Computed values

PW91 gives LiHS in Ama2 (sheared by +4.5% between the [001] and [010] axes) a calculated energy gap of 3.4 eV.
PBE+D4 gives a sheet of GaS a calculated energy gap of 2.6 eV.
HSE06 gives YIn₂ScN₄ in P3m1 (+3% isotropic strain within the (112̄0) plane) a calculated energy gap of 1.6 eV.
PBE0 gives VNbTa₂O₁₀ in Pmm2 a calculated energy gap of 2.9 eV.
PBE0 gives CaInNH2 in P-6m2 (at 2 GPa) a calculated energy gap of 2.3 eV.
HSE06@PBE predicts that WMoSe4 in P-6m2 (on the lattice of WMoS4) has a calculated energy gap of 1.0 eV. Experimentally, Mo0.5W0.5Se2 (monolayer, P63/mmc) has an optical gap of 1.57 eV (monolayer, 300 K, photoluminescence).
PBE0 predicts that Ga2PSb in P-4m2 has a calculated energy gap of 1.6 eV.
LDA gives hexagonal NiTe (-2% uniaxial strain parallel to [0001]) a calculated energy gap of 0.0 eV.
PBEsol gives Ge₂SiN₄ in Cc a calculated energy gap of 2.5 eV.
mBJ predicts that TaScO₄ in Cmc2₁ has a calculated energy gap of 4.8 eV.
revPBE gives EuB₆ in Pm3̄m a calculated energy gap of 0.0 eV.
PBEsol gives NiSi in Pmmn (+2.4% uniaxial strain along [010], other dimensions held) a calculated energy gap of 0.0 eV. When unstrained NiSi (Pnma) is measured, the band gap is 0 eV (a metal, no gap).
GW (G₀W₀@PBE) predicts that BC₂N in Pmm2 (uniaxial ε_[010] = +4.5%, ε_⊥ = 0) has a calculated energy gap of 2.6 eV. In the lab, unstrained BC2N (phase not stated) shows a band gap of 2.0 eV.
LDA gives In₂AgNiPd in P3m1 (+1.5% (0001) biaxial strain, out-of-plane dimension fixed) a calculated energy gap of 0.0 eV.
rSCAN predicts that HfPbO₃ in P4mm has a calculated energy gap of 2.7 eV. Experimentally, HfPbO3 (perovskite, Pbam) has a band gap of 3.4 eV (optical measurement).
PBE predicts that Al₃B₃N₅P in Amm2 has a calculated energy gap of 0.0 eV.